compound, space group, system, functional, remark, result, measured
hexagonal Ca6LiN2Na, "P-6m2, No. 187", -, r2SCAN meta-GGA, -, density of states within about 0.4 eV of the Fermi energy 0.495 states/eV per atom, -
trigonal ordered WS1.5Te0.5, "P3m1, No. 156", "neutral W vacancy (next to 3 S and 3 Te), relative to the pure elements, supercell of 24 atoms", PET-OMat-S (machine-learned potential), doubtful: it includes the strain energy of another functional's geometry, formation energy 2.8 eV, -
3C-CSi(110) slab, -, 4.6-Å-thick slab passivated with hydrogen, PBEsol+D3, -, electron affinity 2.7 eV, -
monoclinic PtSSe3Sn, "Pm, No. 6", "nanosheet, 1 ML", HSE06 hybrid DFT, -, calculated Eg 1.5 eV, -
trigonal Al2NP(11-20) slab, "P3m1, No. 156", thickness t = 7.0 Å, PET-OMat-S (machine-learned potential), -, surface energy γ 0.4 J/m^2, -
tetragonal ordered Zn0.5Cd0.5O, "P4/mmm, No. 123", -, GGA-PBEsol, -, incompressibility 161 GPa, -
Ac4O4Br3Cl, I4mm, -, r2SCAN meta-GGA, -, electron band mass 0.51 m₀, -
tetragonal LaRhSi3(100) slab, "I4mm, No. 107", thickness t = 4.3 Å, GGA-PBEsol, doubtful: it includes the strain energy of another functional's geometry, surface energy γ 1.5 J/m^2, -
trigonal BGaNSb, "P3m1, No. 156", "neutral interstitial N, relative to the pure elements, supercell of 36 atoms", PET-OMat-S (machine-learned potential), -, formation energy 0.5 eV, -
trigonal Al2Ru(10-10) slab, "P-3m1, No. 164", thickness t = 14.8 Å, GGA-PBEsol, -, surface energy γ 1.8 J/m^2, -
tetragonal Al2As3Ga(100) slab, "I-4m2, No. 119", thickness t = 10.0 Å, GGA-PBEsol, -, ionization potential (IP) 5.2 eV, -
wurtzite GaN, P63mc, "(10-10) surface, 8.4 Å film", GGA-PBE, -, electron affinity 4.1 eV, "electron affinity 4.06 eV ((10-10) face, scanning tunnelling spectroscopy in vacuum)"
chalcopyrite LiInTe2, I-42d, "(110) surface, 9.2 Å film", HSE06@PBE, -, calculated Eg 2.4 eV, "bulk LiInTe2 (tetragonal, I-42d): band gap 1.5 eV (direct)"
O2Ti (anatase), -, "(100) surface plane, thickness t = 7.6 Å", GGA-PBE, -, ionization potential (IP) 7.2 eV, "O2Ti (anatase, I41/amd): ionisation energy 7.3 eV (valence band maximum relative to vacuum)"
LaLuO3, P21/m, -, TPSS, -, calculated minimum direct band gap 4.164 eV, "LaLuO3 (perovskite, Pnma): optical gap 5.6 eV"
PbSeO3, P21/m, "sheet, 1 layer", DFT-LDA, -, ΔEf -0.9 eV per atom, -
monoclinic AlAs2In2P, "Pm, No. 6", -, PET-MAD-S 1.6 (machine-learned potential), -, Voigt–Reuss–Hill shear modulus 30.93 GPa; VRH-averaged elastic modulus E 79.79 GPa; highest phonon frequency at q = 0 for the cell used in the calculation 409.4 cm⁻¹, -
tetragonal SiS2, I-42d, "neutral S-on-Si antisite, 24-atom cell, Si-rich", GGA-PBE, -, formation energy 5.2 eV, -
orthorhombic ordered Sn0.5Si0.5O2(010) slab, "Cmmm, No. 65", thickness t = 6.5 Å, GGA-PBE, -, ionization potential (IP) 7.5 eV, -
ordered InSe0.5S0.5, -, nanosheet, r2SCAN meta-GGA, -, ionization potential (IP) 6.4 eV, -
wurtzite ZnO, P63mc, "(10-10) surface, 5.6 Å film", HSE06@PBE, -, calculated Eg 3.0 eV, bulk ZnO (P63mc): band gap 3.34 eV
monoclinic ordered Sn0.5Ge0.5Se2, "P2/m, No. 10", "neutral Ge antisite on the Sn site, 24-atom supercell under +1.5% (100) biaxial strain ({0001} of the parent hexagonal lattice), pure-element chemical potentials", rev-vdW-DF2, doubtful: it includes the strain energy of another functional's geometry, formation energy 0.4 eV, -
NaLiBa2As2, P-62m, "Se substituting for As (next to 6 Ba and 3 Na), 1 in 12", GGA-PBE, "doubtful: the moment doesn't fit the electron count, so bands are partly filled on this k-mesh", total magnetization of the cell 0.555 μB; max. atomic spin moment ms 0.007 μB, -
rhombohedral STaTe, "R3m, No. 160", "nanosheet, 1 ML", PBE+D3(BJ), -, avg. NN distance rNN 2.579 Å; thickness between the outermost atoms 3.380 Å; length of lattice vector a 3.485 Å, -